Computed values

Formula, Symmetry, System, Functional, Remark, Result, experimental value
F6SbTl, R-3m, [1-100]–[11-20] shear strain: +1.5%, DFT-PBEsol, -, lowest q = 0 optical phonon frequency ν_opt (minus sign if imaginary) 19.97 cm-1; mean electronic dielectric constant ε_∞ 2.452; isotropically averaged refractive index n(λ → ∞) 1.566, -
AlAsInP, Pmc2_1, -, PET-OMat-S (machine-learned potential), -, "κ_l,avg (300 K) 18.00 W/(m K); lattice thermal conductivity (κ_xx + κ_yy + κ_zz)/3 at 300 K with one isotope per element 18.04 W/(m K)", -
MgHfZnGa, Pmmm, on the lattice of MgTiZnGa, DFT-r2SCAN, -, ⟨d_NN⟩ 2.769 angstrom; mean distance d_avg of the 12 nearest atoms from the Hf site 2.832 angstrom, -
half-Heusler RuTeZr, -, -, WC, -, electron band mass 0.37 m₀, -
InRh2Zn, Fm-3m, at the lattice parameters of LiRh2In, DFT-r2SCAN, without LO-TO splitting, highest Γ-point phonon frequency 212 cm-1, -
N3P3Rb2, Fmmm, -, DFT-PBEsol, -, mean atomic volume 23.8 A^3/atom, -
zinc-blende BP, F-43m, -2% uniaxial strain along [110], GFN1-xTB (tight binding), -, mean atomic volume 11.8 A^3/atom, unstrained BP (F-43m): volume 11.68 Å³/atom (diffraction)
MgNbSb, P4/nmm, -, DFT-PBEsol, -, E_form -0.27 eV/atom, -
Nb2PtTa2, Cm, -, PET-OMat-S (machine-learned potential), -, compression modulus 193 GPa, -
Al2HfTa, Cmmm, -, DFT-r2SCAN, -, E_form -0.32 eV/atom, -
AgCu2AsTe4, I-42m, -0.8% biaxial strain in the (001) plane, PET-OMAD-S (machine-learned potential), -, E(ε) − E(0) 0.555 meV atom⁻¹; average of the two in-plane principal stresses (tension taken as positive) -0.396 GPa, -
GeIn2O6Zn, P-3m1, -, rVV10, -, compression modulus 85 GPa, -
Al2GaN3, P3m1, under 4.5 GPa, DFT-r2SCAN, -, mean atomic volume 10.5 A^3/atom, -
Al2AsIn2P3, R3m, -, DFT-r2SCAN, -, a 4.051 angstrom; unit-cell edge length c 39.90 angstrom; crystal density 3.965 g/cm³; ⟨d_NN⟩ 2.444 angstrom, -
CdPb4Se2Te3, R3m, -, GFN1-xTB (tight binding), without LO-TO splitting, highest Γ-point phonon frequency 179 cm-1, -
In3SeS, P2/m, -, optB88-vdW, -, mean atomic volume 26.7 A^3/atom, -